DFT results

ThSnF6 [P3] by DD-r2SCANH with spin-orbit coupling -> energy by which the lowest direct gap exceeds the band gap with the DD-r2SCANH functional 0.37 eV
NaSb [P2_1/c] by HSE06 -> average volume per atom 29.8 Å3/atom; vs observed: volume 29.80 Å³/atom (diffraction)
FeHPO3 (iron(II) phosphite) [Pnma] by r2SCAN+U -> site magnetic moment (max.) 3.47 Bohr magnetons, magnetization 0.00 T, energy gain of the FM state over the most stable alternative spin configuration -9 meV per magnetic atom
Cs2Se5 [P212121], no spin by r2SCAN+rVV10 -> calculated Eg 1.16 eV
TaCoBa2O6 [Fm-3m], no spin by r2SCAN+U -> mass per unit volume 8.04 g/cc
Li3Sr3Ni4N4 [Immm] by r2SCAN -> average volume per atom 16.7 Å3/atom
Al3B2P5O20 [C2] by r2SCAN -> ΔHf -2.69 eV/atom
BaCs2Br4 [I-42d], gap: HSE06, wavelength: 589, thickness: 500 by an independent-particle absorption spectrum (r2SCAN+rVV10, shifted to HSE06's gap) -> calculated energy of the absorption threshold above the fundamental gap 0.12 eV, difference in optical absorption threshold between polarizations 0.30 eV, absorption coefficient at 589 nm 0.00 per μm, photovoltaic efficiency limit for an absorber thickness of 500 nm 0.0 %, index of refraction at 589 nm 1.80, Δn(589 nm) 0.012
PoTeSe [R3m] by r2SCAN+rVV10 -> calculated offset of the lowest direct gap above the band gap Eg in a free-standing single layer 0.18 eV, single-layer E_vac − E_VBM (E_vac − EF for a metal) 6.01 eV, vacuum level difference across the freestanding monolayer 0.56 eV, calculated Eg(monolayer) − Eg(bulk) 0.45 eV, 2D magnetization M2D of a freestanding layer 0 μB per nm²
KTaF6 (potassium hexafluorotantalate) [P6_3/mmc] by r2SCAN -> ΔHf -3.50 eV/atom
NiCo(SeO3)2 [P21/c] by r2SCAN -> ΔHf -0.97 eV/atom
RbOH (rubidium hydroxide) [P3_1] by r2SCAN -> mass per unit volume 3.68 g/cc, energy above the convex hull of competing phases 52 meV per atom, cohesive energy 3.33 eV/atom; vs observed: RbOH (P21/m): density 3.203 g/cm³ (284 K)
Ni4La2Ge3P [P4mm] by r2SCAN -> mass per unit volume 7.51 g/cc, energy above the convex hull of competing phases 16 meV per atom, cohesive energy 4.95 eV/atom, DOS at the Fermi level 0.63 per eV per atom
PdYb2Ge6 [Amm2] by the Hubbard-I limit (on PBEsol, with multiplets scaled to measurement) -> f-ion oxidation state (Hubbard-I) 3, energy to transfer an electron from the valence band to the f shell (Hubbard-I) 0.2 eV
AcK3O3 [Pm-3m] by r2SCAN -> mass per unit volume 4.43 g/cc, energy above the convex hull of competing phases 54 meV per atom, cohesive energy 4.12 eV/atom
BeCo3ZrB [P6/mmm], no spin by r2SCAN -> mass per unit volume 7.45 g/cc, cohesive energy 5.35 eV/atom, DOS at the Fermi level 0.401 per eV per atom
SnZrSe2S [Pnma] by HSE06+D3 -> average volume per atom 24.7 Å3/atom
GaVO4 (gallium vanadate) [Pnc2], no spin by r2SCAN -> calculated direct band gap 2.36 eV
Ru2Fe3Na5O10 [C2/m] by r2SCAN -> average volume per atom 10.6 Å3/atom
Cs2As3 [Fmmm] by HSEsol -> ΔHf -0.50 eV/atom
IrTlS2 [P6_3/mmc] by HSE06 -> calculated Eg 0.63 eV
TcMnBr6 [P312] by r2SCAN+U -> calculated Eg 0.99 eV
Fe2K3O4 [Fddd] by r2SCAN -> average volume per atom 15.7 Å3/atom; vs observed: volume 16.22 Å³/atom (diffraction)
FeCsF4 [P4/mmm] by HSE06 -> HSE06 band gap reduction on ferromagnetic spin alignment 1.19 eV, Eg (HSE06, FM) 3.71 eV